MgFeAs (space group Pnma) / r2SCAN meta-GGA / maximum local magnetic moment 2.78 μB / μ_0M_s 0.00 T / Fermi-level spin polarization magnitude 0.0 % / ferromagnetic stabilization energy relative to the lowest competing magnetic order -37.1 meV per magnetic atom
TcVLaSrO6 (space group P21) / r2SCAN meta-GGA / mean atomic volume 12.2 Å3/atom
ScBiO3 (space group C2/c) / r2SCAN meta-GGA / mean atomic volume 13.8 Å3/atom; vs lab value: ScBiO3 (C2): volume 13.73 Å³/atom (diffraction)
CoLaGe (space group P4/nmm), no spin / DFT (PBE) / formation energy -0.59 eV atom⁻¹